With PET-MAD-S 1.6+D3(BJ) (machine-learned potential), we obtain for PdPtSn2S8 in P-1 (+3.6% biaxial strain in the (100) plane) a V/N of 21.8 Å3/atom.
Calculations on tetragonal BeCd₃Se₄ in I4̄2m, tetragonal with DFT-r2SCAN (remark: without LO-TO splitting) yield a top zone-centre optical mode of 442 cm^-1.
Calculations on tetragonal LaRuRhAs₂ in I4̄m2, tetragonal (on the lattice of CaRuRhAs2) with DFT-HSE06 yield a DOS near EF (about ±0.2 eV) of 0.337 states/eV per atom.
Calculations on trigonal Sn₂Ge₅Si in P3m1, trigonal with HISS yield a calculated E_gap of 0.00 eV.
Calculations on rhombohedral BeCd₂ZnS₄ in R3m, rhombohedral with PET-OMAD-S (machine-learned potential) (remark: without LO-TO splitting) yield a top zone-centre optical mode of 599 cm^-1.
With PBEsol+DMFT, we obtain for rhombohedral Ti₂Au₂C in R3̄m, rhombohedral a long-time d-shell moment in the paramagnet (maximum over sites) of 0.068 μ_B, a max. d-shell μ_inst of 1.563 μ_B and an effective mass enhancement of 1.100.
Calculations on hexagonal SrPdP in P6̄m2, hexagonal with DFT (LDA) yield a DOS near EF (about ±0.2 eV) of 0.445 states/eV per atom and a mean magnitude of the group velocity on the Fermi surface of 6.203 10⁵ m/s.
Calculations on CsCl-type CoSi (-0.5% uniaxial strain along [001]) with HSE12s yield a V/N of 10.5 Å3/atom.
With GW (G0W0@PBE), we obtain for cubic perovskite CsHgF₃ in Pm3̄m, cubic (-2.4% biaxial strain in the (111) plane) a calculated smallest direct gap of 4.810 eV.
Calculations on orthorhombic YGa in Cmcm, orthorhombic with DFT-r2SCAN (remark: without LO-TO splitting) yield a top zone-centre optical mode of 203 cm^-1.
Calculations on triclinic AsF₄ in P1, triclinic (at 1.5 GPa) with vdW-DF-C09 yield a calculated smallest direct gap of 4.205 eV.
Calculations on trigonal VSeTe in P3m1, trigonal with r2SCAN+rVV10 yield a calculated E_gap of 0.00 eV.
Calculations on cubic Hf₃InN in Pm3̄m, cubic with r2SCAN+rVV10 yield a calculated E_gap of 0.00 eV.
With PBEsol+U, we obtain for AgCuGa2O4 in P-6m2 (at 3 GPa) a V/N of 11.2 Å3/atom.
Calculations on tetragonal Nb₅Au in P4/mmm, tetragonal with PET-OMat-S (machine-learned potential) yield a lowest optical-branch frequency at the BZ center (negative for an imaginary mode) of 58.56 cm^-1.
With DFT-PBEsol, we obtain for tetragonal La₂PtSe in P4/mmm, tetragonal a DOS near EF (about ±0.2 eV) of 1.053 states/eV per atom, a mean magnitude of the group velocity on the Fermi surface of 3.788 10⁵ m/s, a G_Hill of 27.06 GPa, an aggregate Young's modulus Y (VRH) of 72.73 GPa, an elastic stiffness coefficient c11 of 108.2 GPa and an elastic stiffness coefficient c12 of 76.56 GPa.
Calculations on tetragonal YZrC₂ in P4/mmm, tetragonal with DFT-r2SCAN yield a DOS near EF (about ±0.2 eV) of 0.439 states/eV per atom, a mean magnitude of the group velocity on the Fermi surface of 6.190 10⁵ m/s, a direction-averaged ωp of 5.775 eV, a bare in-plane plasma frequency ωp,ab of 5.822 eV, a Drude ħω_p (c-axis component) of 5.681 eV and a ρ × λ (directional average) of 9.771 10⁻¹⁶ Ω m².
Calculations on MgMn2Zn4O7 in R3m (on the lattice of MgCd2Zn4O7) with DFT-PBEsol yield a net magnetization of 0.71 Bohr magnetons per atom.
With PET-OMAD-S (machine-learned potential), we obtain for YBiO2S in P3m1 (on the lattice of LaBiO2S) a lowest optical-branch frequency at the BZ center (negative for an imaginary mode) of 73.14 cm^-1.
With DFT-r2SCAN, we obtain for tetragonal In₂GaP₂As in I4̄m2, tetragonal (+1.5% biaxial strain in the (001) plane) a lowest optical-branch frequency at the BZ center (negative for an imaginary mode) of 59.10 cm^-1, an average κL at 300 K of 22.03 W m⁻¹ K⁻¹, a κph(300 K) perpendicular to the c axis of 24.38 W m⁻¹ K⁻¹ and an orientation-averaged phonon thermal conductivity at 300 K for isotopically pure material of 22.20 W m⁻¹ K⁻¹.
Calculations on orthorhombic GeO₂ in Pna2₁, orthorhombic with DFT-r2SCAN (remark: without LO-TO splitting) yield a top zone-centre optical mode of 951 cm^-1. When GeO2 (rutile, P42/mnm) is measured, the highest zone-centre phonon is 870 cm⁻¹ (single crystal, nonpolarized backscattering Raman).
Calculations on rhombohedral CsI₂Cl in R3̄m, rhombohedral with DFT-HSE06 yield a mixing energy relative to CsCl₃ and CsI₃ in the R3̄m structure of 122.6 meV per atom.
With DFT-PBEsol, we obtain for Na2CdGeS4 in I-42m a Debye temperature ΘD from the average sound velocity of 234.8 K.
Calculations on A15 Mo3Ge in Pm-3n with DFT-r2SCAN yield a V/N of 15.0 Å3/atom.
With DFT-r2SCAN, we obtain for monoclinic Li₂YInSeS₃ in Pm, monoclinic (remark: without LO-TO splitting) a top zone-centre optical mode of 307 cm^-1.
With DFT-PBEsol, we obtain for monoclinic RbI₂ in C2/m, monoclinic (on the lattice of CsI2) a calculated E_gap of 1.85 eV.
With DFT-HSE06, we obtain for tetragonal InSb in I4/m, tetragonal a V/N of 27.8 Å3/atom. Measurements on InSb (F-43m) find a volume of 33.98 Å³/atom (diffraction).
With SG4, we obtain for NiAs-type BaO (+2.4% uniaxial strain along [1-100], other dimensions held) a total energy per atom referenced to zero strain of 3.476 meV per atom and a stress along the uniaxial loading direction (positive for tension) of 2.555 GPa.
Calculations on rhombohedral MgGa₂SiO₆ in R3, rhombohedral with DFT-r2SCAN yield a static dielectric constant ε0 of 11.8.
With DFT-PBEsol, we obtain for tetragonal AgInTe₂ in I4̄2m, tetragonal (+0.5% biaxial strain in the (110) plane) a total energy per atom referenced to zero strain of 0.239 meV per atom and a mean in-plane normal stress in the tension-positive convention of 0.230 GPa.
Calculations on BaTeSe2 in P4mm (-1% biaxial strain in the (001) plane) with DFT-PBEsol yield a V/N of 29.8 Å3/atom.
Calculations on Cu2ZnSiSTe3 in Cm with DFT-r2SCAN yield a reciprocal of the direction-averaged inverse hole effective mass of 0.277 m₀.